Task: estimate the HSE06 result for AlIrTaTc(110) (F-43m, #216) (13.1 Å film).
Answer: theoretical band gap Eg 0.00 eV

Task: estimate the r2SCAN+SOC result for W substituting for Sb in Y4SbAsSe2 (P2/m) (1 in 4).
Answer: electronic density of states near the Fermi level (within about 0.4 eV) 0.419 states/eV per atom

Task: estimate the HSE06 result for Ag2CdS3SiTe(010) (Cm, #8) (11.8 Å film).
Answer: theoretical band gap Eg 2.32 eV

Task: estimate the PBEsol result for In3TiSn2O6 (C2/m) (remark: doubtful).
Answer: spin polarization P close to the Fermi level -0.86 %

Q: What does MACE-MPA-0+D3(BJ) (machine-learned potential) give for the (010) surface of RbLiCd3O4 (Cm) (7.3 Å film)?
A: The surface energy is 0.94 J/m^2.

Task: estimate the MACE-MPA-0 (machine-learned potential) result for Al6CuNiPt2(11-20) (P3m1, #156) (8.3 Å film).
Answer: surface energy 1.28 J/m^2

Task: estimate the r2SCAN result for a neutral missing Ga atom (v_Ga) (site 3 of 5) in Ga5InN5Sb (P3m1, #156) (36-atom cell, from the pure elements).
Answer: ΔEf 6.73 eV

Q: What does LDA give for HfS6Sn2 (C2/m, #12)?
A: The average volume per atom is 21.6 Å^3/atom.

Task: estimate the HSE06 result for a neutral In antisite on the Au site (In_Au) (site 2 of 2) in Au4InSb (P2/c, #13) (24-atom cell, from the pure elements) (remark: doubtful: it includes the strain energy of another functional's geometry).
Answer: ΔEf 0.05 eV

Q: What does PBEsol give for a neutral Cr antisite on the Zr site (Cr_Zr) in CrN6Ti3Zr2 (C2/m, #12) (24-atom cell)?
A: The average outward breathing displacement of the defect's nearest neighbours is -0.080 Å and the max. displacement of host atoms is 0.118 Å.

Q: What does r2SCAN give for Bi2Cs3K2Li (R-3m, #166) (remark: doubtful)?
A: The directional harmonic mean hole mass ⟨1/mh*⟩⁻¹ is 1.566 m_0.

Q: What does rMS-RPBEl give for GaVZn2 (P4/mmm, #123)?
A: The electronic density of states near the Fermi level (within about 0.4 eV) is 0.332 states/eV per atom.

Q: What does MS2 give for Ag2Br4Pb (C2/m, #12) (remark: doubtful: it includes the strain energy of another functional's geometry)?
A: The enthalpy of formation is -0.58 eV per atom.

Q: What does LDA give for a neutral Sb antisite on the Ga site (Sb_Ga) in Al3GaSb4 (P3m1, #156) (32-atom cell)?
A: The theoretical energy of the lowest unoccupied state relative to the highest occupied state is 0.000 eV.

Q: What does PBEsol give for AuCo3Sn2 (P-3m1, #164)?
A: The stiffness matrix element C13 is 101.7 GPa, the stiffness matrix element C33 is 273.4 GPa, the stiffness matrix element C44 is 46.48 GPa, the highest spin magnetic moment among all atomic sites is 0.825 μB, the Poisson's ratio (Hill) is 0.351 and the vL (polycrystal) is 4.481 km/s.

Q: What does r2SCAN+rVV10 give for a neutral missing Ge atom (v_Ge) in Co4Ge2Hf3Si2 (Immm, #71) (33-atom cell, from the pure elements)?
A: The ΔEf is 3.11 eV.

Task: estimate the PBEsol result for Lu4O3S5 (Cm, #8).
Answer: K0 86 GPa

Q: What does rev-vdW-DF2 give for 2H-CuO2Y (P6_3/mmc, #194)?
A: The theoretical maximum bandgap in the neighbourhood of the Fermi energy is 2.673 eV and the theoretical energy of the lowest unoccupied state relative to the highest occupied state is 2.673 eV.
Experimentally, CuO2Y (phase not stated) has an optical gap of 3.5 eV.

Task: estimate the HSE06 result for BGaNP(11-20) (P3m1, #156) (4.8 Å film).
Answer: surface energy 1.18 J/m^2

Task: estimate the r2SCAN result for Cu3Au-type InPt3(111) (6.9 Å film).
Answer: E_vac − EF 5.02 eV

Q: What does r2SCAN+rVV10+SOC give for a neutral In-on-Ba antisite in BaCu2InS4 (I-42m) (32-atom cell) (remark: doubtful: the average over energy may be far from the value at the Fermi level itself, and can even change the other way)?
A: The electronic density of states near the Fermi level (within about 0.4 eV) is 0.340 states/eV per atom.

Task: estimate the LDA+U result for CrIn2O6Sc (R3, #146).
Answer: highest spin magnetic moment among all atomic sites 2.831 μB

Q: What does HSE06 give for a Pb atom occupying a Ti lattice site (Pb_Ti) (3-fold site) in epsilon-OTi (1 in 18)?
A: The electronic density of states near the Fermi level (within about 0.4 eV) is 0.131 states/eV per atom.

Task: estimate the GW (G0W0@HSE06) result for a Ca atom occupying a Mg lattice site (Ca_Mg) in MgO3Zn2 (C222_1, #20) (1 in 8).
Answer: theoretical maximum bandgap in the neighbourhood of the Fermi energy 3.955 eV and theoretical energy of the lowest unoccupied state relative to the highest occupied state 3.955 eV
In experiments on MgO3Zn2 (alloy, P63mc), the band gap is 3.99 eV (film, optical transmission).

Task: estimate the HSE06 result for the (0001) surface of Mg4PdAu2 (R-3m) (14.6 Å film).
Answer: electronic density of states near the Fermi level (within about 0.2 eV) 0.321 states/eV per atom

Q: What does HSE06 give for I substituting for S in K2Na2SSe (P4mm) (1 in 4)?
A: The theoretical maximum bandgap in the neighbourhood of the Fermi energy is 2.742 eV and the theoretical energy of the lowest unoccupied state relative to the highest occupied state is 0.000 eV.

Q: What does PBEsol give for Cu4Ti(100) (I4/m, #87) (8.7 Å film)?
A: The surface energy is 2.37 J/m^2.

Q: What does WC give for Ti4GaGe7 (C2)?
A: The electronic density of states near the Fermi level (within about 0.4 eV) is 0.296 states/eV per atom.

Task: estimate the PBEsol result for a neutral Pt vacancy in PtAgF6 (P-31c) (48-atom cell).
Answer: electronic density of states near the Fermi level (within about 0.4 eV) 0.531 states/eV per atom

Task: estimate the PBEsol result for the (010) surface of Pb3SeTe2 (Pmmn) (12.7 Å film).
Answer: surface energy 0.20 J/m^2

Task: estimate the PBEsol result for a neutral missing Si atom (v_Si) (site 2 of 2) in BaMn2O14Si4Sr2 (C2, #5) (46-atom cell, from the pure elements).
Answer: ΔEf 9.05 eV

Q: What does PBEsol+SOC give for low quartz (O2Si)?
A: The theoretical maximum bandgap in the neighbourhood of the Fermi energy is 5.764 eV and the theoretical energy of the lowest unoccupied state relative to the highest occupied state is 5.764 eV.
Measurements on O2Si (P3221) find a band gap of 9.0 eV (quartz, approximate).